1. fluorite CdF2 (space group Fm-3m): DFT (PBE) D_calc 6.066 g/cm³, ⟨dNN⟩ 2.374 Å, a 5.482 Å, mean distance d_avg of the 8 nearest atoms from the Cd site 2.374 Å; vs measured: density 6.386 g/cm³ (fluorite, 295 K, X-ray), a = 5.388 Å
2. Zr3N4 (space group Fd-3m): DFT-LDA (remark: doubtful) D_calc 6.022 g/cm³; vs measured: Zr3N4 (phase not stated): density 5.9 g/cm³
3. Sn2Hg2S3Te (space group Pmmm, orthorhombic): DFT (PBE) D_calc 7.149 g/cm³, ⟨dNN⟩ 2.857 Å, a 4.078 Å, b-axis length 6.024 Å, unit-cell edge length c 8.154 Å, mean distance d_avg of the 6 nearest atoms from the Hg site 2.929 Å
4. AgCsF2 (space group P4/mmm, tetragonal): DFT (PBEsol) D_calc 5.578 g/cm³, ⟨dNN⟩ 2.713 Å, a 3.911 Å, unit-cell edge length c 5.426 Å, mean distance d_avg of the 6 nearest atoms from the Ag site 2.748 Å
5. Hf2Al3C2N3 (space group Imm2, orthorhombic): r2SCAN meta-GGA D_calc 8.150 g/cm³, ⟨dNN⟩ 2.113 Å, a 3.077 Å, b-axis length 4.356 Å, unit-cell edge length c 15.33 Å, mean distance d_avg of the 6 nearest atoms from the Al site 2.142 Å
6. HfNiGe (space group F-43m): DFT (PBEsol) D_calc 10.64 g/cm³, ⟨dNN⟩ 2.504 Å, a 5.783 Å, mean distance d_avg of the 4 nearest atoms from the Hf site 2.504 Å
7. LiMg (space group R-3m): DFT (PBE) D_calc 1.231 g/cm³, ⟨dNN⟩ 3.093 Å, a 3.108 Å, unit-cell edge length c 15.12 Å, mean distance d_avg of the 12 nearest atoms from the Mg site 3.101 Å
8. Pb4IBr7 (space group Cm): r2SCAN meta-GGA D_calc 5.478 g/cm³, ⟨dNN⟩ 3.052 Å, a 13.88 Å, b-axis length 9.113 Å, unit-cell edge length c 9.930 Å, interaxial angle β in the conventional cell 133.0 degrees
9. NiPtSi2 (space group Pmc21, orthorhombic): DFT (PBE) D_calc 9.350 g/cm³, ⟨dNN⟩ 2.338 Å, a 3.478 Å, b-axis length 5.855 Å, unit-cell edge length c 5.407 Å, mean distance d_avg of the 10 nearest atoms from the Ni site 2.548 Å
10. LaSb3O9 (space group C2221, orthorhombic): DFT (PBEsol) D_calc 4.715 g/cm³, ⟨dNN⟩ 1.913 Å, a 9.458 Å, b-axis length 12.23 Å, unit-cell edge length c 7.894 Å, mean distance d_avg of the 4 nearest atoms from the Sb site 1.901 Å
11. AuAgCl2 (space group R-3m, rhombohedral): DFT (PBEsol) D_calc 7.770 g/cm³, ⟨dNN⟩ 2.723 Å, a 3.990 Å, unit-cell edge length c 17.47 Å, mean distance d_avg of the 6 nearest atoms from the Au site 2.721 Å
12. yttrium borate (YBO3) (space group Pm-3m, cubic): r2SCAN meta-GGA D_calc 5.913 g/cm³, ⟨dNN⟩ 1.874 Å, a 3.462 Å, mean distance d_avg of the 6 nearest atoms from the B site 1.731 Å